According to DFT (r2SCAN), the Mo(001) surface (thickness t = 15.8 Å) has a calculated band gap of 0.00 eV. In experiments on bulk Mo (Im-3m), the band gap is 0 eV (a metal, no gap). According to r2SCAN+D3(BJ), CuIrLu4Zn2 in R-3m, rhombohedral (remark: doubtful) has a density of states within about 0.2 eV of the Fermi level of 0.382 states/eV per atom. At the DFT (PBE) level, As2LiSn2 in C2/m, monoclinic shows a lattice constant a of 7.009 Å, a lattice constant b of 4.042 Å, a lattice constant c of 8.833 Å, a density of 5.423 g/cm³, a mean distance to the nearest neighbour of 2.749 Å and a mean distance from Li to its 6 nearest neighbours of 2.838 Å. According to DFT (PBE), the hexagonal close-packed La(10-10) surface (thickness t = 12.7 Å) has a density of states within about 0.2 eV of the Fermi level of 1.876 states/eV per atom. According to PBE+SOC, CInLa3 in Pm-3m, cubic has a density of states within about 0.4 eV of the Fermi level of 0.744 states/eV per atom. According to hybrid DFT (HSE06), a neutral Ga-site vacancy (V(Ga)) (next to 1 S and 3 Te) in Ga2STe2 in Cc, monoclinic (cell size N_atoms = 40) has a calculated widest gap near the Fermi level of 0.851 eV, a calculated gap between filled and empty levels of 0.337 eV and a largest spin moment on one atom of 0.202 μB. At the DFT (PBEsol) level, Pb3S2Se in I4/mmm shows a lowest optical phonon at the zone centre (negative if imaginary) of 27.52 cm⁻¹. According to PBE0@PBE, a two-dimensional structure of O2PbSn in P4mm, tetragonal (3-layer) (remark: doubtful) has an electron affinity of 4.66 eV. At the GW (G₀W₀@PBE) level, CsCl in Pm-3m shows a calculated band gap of 7.61 eV. In the lab, it shows a band gap of 8.3 eV (CsCl type, mostly low-temperature values). According to MACE-MPA-0 (machine-learned potential), a neutral Mo vacancy (next to 6 Te) in Mo2STe3 in P3m1 (24-atom cell, from the pure elements) (remark: doubtful: it includes the strain energy of another functional's geometry) has a defect formation energy of 1.96 eV. According to PW91, the alpha-cristobalite O2Si(001) surface (thickness t = 8.8 Å) has an ionization potential of 8.22 eV. As measured, O2Si (amorphous) has an ionisation energy of 9.4 eV. According to PBE+D3(BJ), AgAl3 in C2/m, monoclinic has a density of states within about 0.2 eV of the Fermi level of 0.315 states/eV per atom. At the HSE06@PBE level, the wurtzite AlP(10-10) surface in P63mc, hexagonal (thickness t = 16.7 Å) shows an electron affinity of 3.54 eV. At the SCAN level, a neutral In-site vacancy (V(In)) (site 2 of 2) in AlGaInN3 in Pmm2, orthorhombic (cell size N_atoms = 24) shows a net spin moment of the cell of 3 μB and a largest spin moment on one atom of 0.527 μB. According to DFT (LDA), Al substituting for Ge in a sheet of GeSe (under +0.75% of biaxial strain in its plane, 1 in 16) has a substitution energy of -0.51 eV. According to AM05, ordered Ta0.5Nb0.5N in Pc, monoclinic has a calculated band gap of 0.45 eV. According to DFT (PBEsol), tetragonal F2Pd has a density of states within about 0.2 eV of the Fermi level of 0.764 states/eV per atom. According to DFT (r2SCAN), the (001) surface of MoPt2-type VPt2 in Immm (4.2 Å film) has a density of states within about 0.2 eV of the Fermi level of 1.653 states/eV per atom. At the rev-vdW-DF2 level, a substitutional Cl impurity at the O site (Cl(O)) (next to 1 Ti) in tetragonal O3PbTi in P4mm, tetragonal (sublattice concentration 1/18) (remark: doubtful: the moment doesn't fit the electron count, so bands are partly filled on this k-mesh) shows a net spin moment of the cell of 0.695 μB and a largest spin moment on one atom of 0.275 μB. According to DFT (PBEsol), HgGaAlO4 in R3m has a shear modulus (Hill average) of 37.34 GPa, a Young's modulus (Hill average) of 104.4 GPa, an elastic constant C11 of 223.4 GPa, an elastic constant C12 of 149.2 GPa and an elastic constant C13 of 129.3 GPa. According to GLLB-SC, a two-dimensional structure of ordered WS0.5Se1.5 in C2/m, monoclinic (2-layer) has a calculated smallest direct gap of 2.068 eV. According to DFT (r2SCAN), the (11-20) surface of NaNbO3 in R3c (11.0 Å film) has a surface energy of 1.01 J/m². At the DFT (PBEsol) level, the HgPbSTe(11-20) surface in R3m, rhombohedral (thickness t = 9.6 Å) shows an electron affinity of 3.96 eV. At the DFT (r2SCAN) level, a substitutional Ti impurity at the Y site (Ti(Y)) in B1 NY (sublattice concentration 1/16) (remark: doubtful) shows a substitution energy of 1.16 eV.